Mn4N (Pm-3m): theory against experiment

Volume: calculated: MACE-MPA-0 (machine-learned potential) 10.43 Å³/atom; DFT (LDA) 9.656 Å³/atom; PET-OMat-S (machine-learned potential) 10.52 Å³/atom; SevenNet-0 (machine-learned potential) 10.5 Å³/atom; SevenNet-l3i5 (machine-learned potential) 10.49 Å³/atom; AM05 9.957 Å³/atom; DFT (PBEsol) 10.01 Å³/atom; vdW-DF-C09 10.11 Å³/atom | expt.: 11.57 Å³/atom (diffraction)
Density: calculated: DFT (PBEsol) 7.756 g/cm³ | expt.: 6.76 g/cm³ (X-ray); 6.789 g/cm³ (X-ray density)